Comparing methods with experiment: formation energy

cubic K2PtBr6 (Fm-3m)
- experiment: -1040 kJ/mol, or -1.198 eV/atom (formation enthalpy, single crystal, 298 K)
- experiment: -1021.3 kJ/mol, or -1.1761 eV/atom (formation enthalpy, 298 K)
- experiment: -1033.4 kJ/mol, or -1.1901 eV/atom (formation enthalpy, single crystal, 298 K)
- calculated, DFT (LDA): -1.301 eV/atom
- calculated, DFT (r2SCAN): -1.158 eV/atom
- calculated, DFT (PBE): -1.102 eV/atom

B1 NdS
- experiment: -451.87 kJ/mol, or -2.3417 eV/atom (formation enthalpy, 298 K)
- experiment: -108 kcal/mol, or -2.34 eV/atom (formation enthalpy, 298 K)
- experiment: -464.84 kJ/mol, or -2.4089 eV/atom (formation enthalpy, 298 K)
- experiment: -111 kcal/mol, or -2.41 eV/atom (formation enthalpy, 298 K)
- calculated, DFT (r2SCAN): -2.316 eV/atom
- calculated, DFT (PBE): -2.028 eV/atom

IrF6 (Im-3m)
- experiment: -580 kJ/mol, or -0.859 eV/atom (formation enthalpy, cubic)
- calculated, DFT (PBE): -1.496 eV/atom

hexagonal Li2O2
- experiment: -151.7 kcal/mol, or -1.645 eV/atom (formation enthalpy, 298 K)
- experiment: -636 kJ/mol, or -1.65 eV/atom (formation enthalpy, 298 K)
- experiment: -634.1 kJ/mol, or -1.643 eV/atom (formation enthalpy, 298 K, Kubaschewski thermochemical tables)
- calculated, DFT (LDA): -1.736 eV/atom
- calculated, hybrid DFT (HSE06): -1.425 eV/atom
- calculated, DFT (PBE): -1.444 eV/atom